Q: What does r2SCAN+rVV10 give for TcAgKCl$_6$ (P$\bar{3}$1c)?
A: The volume is 27.4 Å³/atom.

Q: What does DFT (r2SCAN) give for Ru$_3$Tb$_2$Si$_5$ (Ibam)?
A: The absorption of a small sphere in water (400 to 700 nm) is 12 μm²/μm³ and the absorption of a small sphere in water (700 to 1350 nm) is 4.9 μm²/μm³.

Task: estimate the r2SCAN+rVV10 result for CeSe4Cl6 (P-1).
Answer: mean Bader charge (Ce) 2.20 e, mean Bader charge (Se) 0.34 e and mean Bader charge (Cl) -0.59 e

Task: estimate the hybrid DFT (HSE06) result for Rb2MnVF6 (Fm-3m).
Answer: calculated band gap 3.63 eV

Q: What does r2SCAN+rVV10 give for C$_{24}$H$_{14}$ (P2$_1$/c)?
A: The formation energy is 0.03 eV/atom.

Task: estimate the r2SCAN+rVV10 result for Ba$_4$OCl$_6$ (P6$_3$mc).
Answer: mean Bader charge (Ba) 1.58 e, mean Bader charge (O) -1.43 e and mean Bader charge (Cl) -0.82 e

Task: estimate the r2SCAN+rVV10 result for TlRb$_2$GeBr$_5$ (Cmc2$_1$).
Answer: mean Bader charge (Rb) 0.85 e, mean Bader charge (Tl) 0.66 e, mean Bader charge (Ge) 0.98 e and mean Bader charge (Br) -0.67 e

Q: What does DFT (r2SCAN) give for Ga$_2$Ce (P6/mmm)?
A: The log moment slope with log volume is 1.17 and the hydrostatic bulk modulus is 64.7 GPa.
Experiment gives Ga2Ce (P6/mmm) a bulk modulus of 72 GPa (powder, high-pressure X-ray diffraction).